DFT results

optB88-vdW predicts that trigonal selenium (-1.2% isotropic strain within the (0001) plane) has an average volume per atom of 26.5 Å^3/atom. Experiment gives unstrained Se (P3221) a volume of 27.10 Å³/atom (diffraction).
PET-OMat-S (machine-learned potential) gives Hf4Sn2CN in No. 164 an average volume per atom of 17.2 Å^3/atom.